Simulation summary

When Hf2WMoN4 [C2/m] is calculated with AM05, the computed band gap Eg is 0.00 eV.

When ordered Si2.5Ge0.5C2 [I-4] (+0.5% isotropic strain within the (001) plane) is calculated with HSE06@PBE, the computed band gap Eg is 1.63 eV.

When rock-salt TiN [Fm-3m] (+0.8% uniaxial strain along [001]) is calculated with GGA-PBEsol, the computed band gap Eg is 0.00 eV. In experiments on unstrained TiN (rock-salt (B1), Fm-3m), the band gap is 0 eV (a metal, no gap).

When AgAlTe2 [I-42d] is calculated with GGA-PBEsol, the computed band gap Eg is 1.10 eV. Experiment gives it a band gap of 2.27 eV (chalcopyrite, direct).

We ran PBE0@PBE on GaAl2N3 [P3m1] (+3% isotropic strain within the (0001) plane) and found that its computed band gap Eg is 4.40 eV. As measured, GaAl2N3 (alloy, P63mc) has a band gap of 4.87 eV (film, optical transmittance and reflectance).

We ran GGA-PBE on beta-Si3N4 [P63/m] (+2% uniaxial strain along [11-20]) and found that its computed band gap Eg is 4.33 eV. In experiments on unstrained Si3N4 (amorphous), the band gap is 5.0 eV (298 K).

When a freestanding sheet of WReSe4 is calculated with PBEsol+SOC, the computed band gap Eg is 0.00 eV.

When BaCaTi2O6 [P4/mmm] is calculated with HSE, the computed band gap Eg is 3.35 eV.

We ran revPBE on AgInO3 [R3m] and found that its computed band gap Eg is 0.00 eV.

We ran r²SCAN on BaSrZr2O6 [P4/mmm] and found that its computed band gap Eg is 3.81 eV.

We ran PW91 on TiNbAlC [P-6m2] and found that its computed band gap Eg is 0.00 eV.

We ran r²SCAN on CdSiN2 [R3m] (+1% isotropic strain within the (0001) plane) and found that its computed band gap Eg is 0.00 eV.

We ran GGA-PBE on PtPdSi2 [Pmc2_1] (uniaxial [010] strain of +0.75%) and found that its computed band gap Eg is 0.00 eV.

We ran GGA-PBEsol on Ti4AlC2As [P-6m2] (ε = +3% along [1-100], all other strain components zero) and found that its computed band gap Eg is 0.00 eV.

We ran HSE on AlBN2 [P3m1] and found that its computed band gap Eg is 3.19 eV.

When InGaPAs [R3m] (+1.2% isotropic strain within the (0001) plane) is calculated with HSE, the computed band gap Eg is 0.81 eV.

We ran HSE on cuprite (Cu2O) (uniaxial [110] strain of +1.5%) and found that its computed band gap Eg is 2.05 eV. In experiments on unstrained Cu2O (cubic, Pn-3m), the band gap is 2.17 eV (298 K).

When a freestanding sheet of ordered W0.5Mo0.5O3 is calculated with r²SCAN, the computed band gap Eg is 1.57 eV.

When PbTiS3 [Pm-3m] is calculated with GGA-PBEsol, the computed band gap Eg is 0.00 eV.

When Cu3BrI2 [Cm] (Imm2-type ordering) is calculated with PBE+D3(BJ), the computed band gap Eg is 0.84 eV.

We ran HSE03 on siderite (FeCO3) (spins antiparallel between neighbouring (0001) planes) and found that its computed band gap Eg is 0.00 eV.

We ran r²SCAN on CoNi2Si6 [Immm] (-2.4% isotropic strain within the (001) plane) and found that its computed band gap Eg is 0.00 eV.

When NbSnS4 [P2/m] (-0.75% uniaxial strain along [010]) is calculated with optB88-vdW, the computed band gap Eg is 0.00 eV.

When SnSiO4 [Cmmm] is calculated with GW (G0W0@LDA), the computed band gap Eg is 4.30 eV.

When ordered Al0.2Sc0.8N [R-3m] ((0001)-plane biaxial strain: +2%, cell clamped out of plane) is calculated with GGA-PBE, the computed band gap Eg is 0.20 eV.

We ran GGA-PBE on ordered Ga0.5Al0.5Sb [R3m] (uniaxial [11-20] strain of -4.5%) and found that its computed band gap Eg is 0.27 eV.

When WHfO4 [Cmmm] (8 GPa) is calculated with HSE, the computed band gap Eg is 0.00 eV.

When HfZr2TiSe8 [Pmm2] is calculated with GGA-PBEsol, the computed band gap Eg is 0.00 eV.

We ran rSCAN on Ta2NbAl6 [C222] and found that its computed band gap Eg is 0.00 eV.

We ran GGA-PBE on HfTa2Nb2C5 [R-3m] (-3% isotropic strain within the (0001) plane) and found that its computed band gap Eg is 0.00 eV.

When WSSe [Pm] (-1.2% isotropic strain within the (001) plane) is calculated with GGA-PBEsol, the computed band gap Eg is 0.82 eV. When WSSe (P3m1) is measured, the optical gap is 1.84 eV (film, 1 layer, photoluminescence band centre).

When WReSSe3 [P3m1] is calculated with r²SCAN, the computed band gap Eg is 0.00 eV.